rock-salt silver(I) bromide
functional: optB88-vdW
bulk modulus B: 42 GPa
measured: bulk modulus = 40.6 GPa (rock salt, single crystal, from stiffness constants)

zirconium titanate (P-4m2, #115), at 8 GPa
functional: GGA-PBE
calculated minimum direct energy gap: 2.468 eV
measured: ZrTiO4 (alloy, Pbcn) at ambient pressure: band gap = 3.65 eV (diffuse reflectance at room temperature)